Calculated properties

sulvanite-type Cu3TaS4 (space group P-43m); DFT-PBEsol; lattice parameter a 5.414 Å; vs experiment: a = 5.519 Å (powder, X-ray diffraction)
W3Mo2N5 (space group Cm), Ta substituting for W (site 3 of 3), 11.1% Ta; DFT-r2SCAN; lattice parameter a 7.561 Å; b-axis length 2.864 Å; lattice parameter c 9.973 Å; average of the 6 shortest interatomic distances from the doping site 2.177 Å; relative change in mean atomic volume 0.343 %
In4GaAlAs6 (space group P3m1, trigonal); DFT (LDA); lattice parameter a 4.164 Å; lattice parameter c 20.44 Å
Ti3Sn2Sb2 (space group C2/m); DFT-PBEsol; lattice parameter a 13.55 Å; b-axis length 4.215 Å; lattice parameter c 5.549 Å; crystallographic density Dx 6.774 g/cm3; mean nearest-neighbour distance 2.779 Å; angle between the a and c axes of the conventional cell 105.0 deg